Calculated properties

[RPBE] CrNb3S6 (space group P6322), (0001) surface: RPBE E_ads(NH₃, molecular) = -1.09 eV
[r²SCAN] HfVTc (space group Imma), (010) surface: surface formation energy = 2.97 J/m²
[HSE06] tetragonal K₃VO₄ (tripotassium vanadate) (space group I4̄2m, no. 121): magnetic moment per atom = 0.00 μB per atom
[r²SCAN] tetragonal ordered CoGa₀.₅Al₀.₅ (space group P4/mmm, no. 123): maximum atomic magnetic moment μ_max = 0.64 Bohr magnetons, magnetization = 0.00 T, modulus of the electron spin polarization P(E_F) = 0.00 %, FM stabilisation energy against the most favourable competing order = -34 meV per magnetic atom
[DD-r2SCANH with spin-orbit coupling] orthorhombic BiV₃O₉ (space group C222₁, no. 20): computed bandgap energy = 4.59 eV
[r2SCAN+U] monoclinic KFePO₄ (space group P2₁/c, no. 14): shear modulus G = 21 GPa, Young's modulus of elasticity = 55 GPa
[r²SCAN] Sr24Nb15O60(PO4) (space group R3m): density ρ = 4.70 g/cm³, ΔE vs. competing phases = 62 meV/atom, cohesive energy (E_coh) = 6.26 eV atom⁻¹
[r²SCAN] Ag3Zn (space group Cmce), (201) surface (remark: on (201), O next to Ag and Zn, H to Ag): r2SCAN activation energy for dissociation of adsorbed H₂O = 1.16 eV, activation barrier E_a for dissociative adsorption of H₂O(g) calculated with the r2SCAN functional = 0.87 eV, dissociative chemisorption energy of H₂O with fragments on neighbouring sites at the r²SCAN level = 0.08 eV, r²SCAN transition state energy for dissociative chemisorption of H₂O = 0.869 eV
[r²SCAN] Mg3Rh3Ga (space group Cmmm), (310) surface: surface formation energy = 1.49 J/m²
[r2SCAN+rVV10] monoclinic AlI₃Cl₆ (301) (space group C2/c, no. 15): surface formation energy = 0.17 J/m²
[r2SCAN+rVV10] tetragonal CuHg₂BTe₄ (space group I4̄, no. 82) (remark: without spin-orbit coupling): computed bandgap energy = 0.20 eV
[r2SCAN+rVV10] rhombohedral Pr₂N (space group R3̄m, no. 166) (remark: 4f moments left out): magnetic moment per atom = 0.23 μB per atom
[r²SCAN] cubic scandia (space group Ia3̄, no. 206), neutral vacancy on the O sublattice, O-rich: defect formation enthalpy ΔH_f = 6.99 eV
[r²SCAN] orthorhombic ZrFeAl (space group Cmcm, no. 63): average formation energy E_f for a vacancy set = 2.48 eV
[r²SCAN] SrGaAsO (space group P63mc): volume = 20.7 Å3/atom
[r²SCAN] orthorhombic Sr₂LaTa₃O₁₁ (space group Immm, no. 71): density ρ = 7.03 g/cm³, ΔE vs. competing phases = 24 meV/atom, cohesive energy (E_coh) = 7.03 eV atom⁻¹
[HSE06] tetragonal Sr₁₆HfSn₁₅O₄₈ (space group I4/m, no. 87): computed E_gap with SO coupling = 3.77 eV, density ρ = 6.49 g/cm³, ΔE vs. competing phases = 7 meV/atom
[r²SCAN] orthorhombic Ta₃AlN (023) (space group Cmcm, no. 63): work function φ = 4.12 eV
[r²SCAN] AgHgPO4 (space group Fdd2): volume = 13.7 Å3/atom
[r²SCAN] B20 iron germanide (110) (space group P2₁3, no. 198): work function φ = 4.87 eV
[r²SCAN] orthorhombic NiRu₅Al₆ (123) (space group Immm, no. 71), no spin: work function φ = 4.77 eV
[r2SCAN+U] monoclinic Li₃FeCr₂O₆ (space group C2/m, no. 12): volume = 8.9 Å3/atom
[HSE06] trigonal CsK₂ScV₂O₈ (space group P3̄m1, no. 164): computed bandgap energy = 4.74 eV
[r²SCAN] triclinic RbCO₂N₆ (space group P1̄, no. 2): volume = 14.2 Å3/atom [observed: volume 13.90 Å³/atom (173 K, diffraction)]
[r²SCAN] orthorhombic Li₂B (110) (space group Cmcm, no. 63): work function φ = 2.62 eV
[DD-r2SCANH with spin-orbit coupling] tetragonal ordered Mg₀.₇₅Cd₀.₂₅S (space group I4̄2m, no. 121): computed bandgap energy = 4.80 eV
[HSE06] triclinic K₂Ca₄USi₄O₁₆ (space group P1̄, no. 2): computed smallest valence-to-conduction band separation at the same k-point = 4.01 eV, computed E_gap with SO coupling = 3.90 eV
[r²SCAN] tetragonal Mo₂CuAl₅ (112) (space group P4/mmm, no. 123): H₂O adsorption energy (r2SCAN) = -0.77 eV, NH₃ adsorption energy (r2SCAN) = -1.18 eV, r²SCAN relative adsorption energy ΔΔE_ads(H₂O − NH₃) = 0.416 eV
[r²SCAN] tetragonal Fe₆AlGe (space group P4/mmm, no. 123): maximum atomic magnetic moment μ_max = 2.58 Bohr magnetons, magnetization = 1.41 T
[r²SCAN] monoclinic Hf₂Zr₃N₄ (space group C2/m, no. 12): bulk elastic modulus = 225 GPa
[r2SCAN+D4] mitrofanovite Pt₃Te₄: formation energy = -0.41 eV atom⁻¹
[PBEsol] orthorhombic Y₃Ag₃Ga₈ (space group Immm, no. 71): computed bandgap energy = 0.00 eV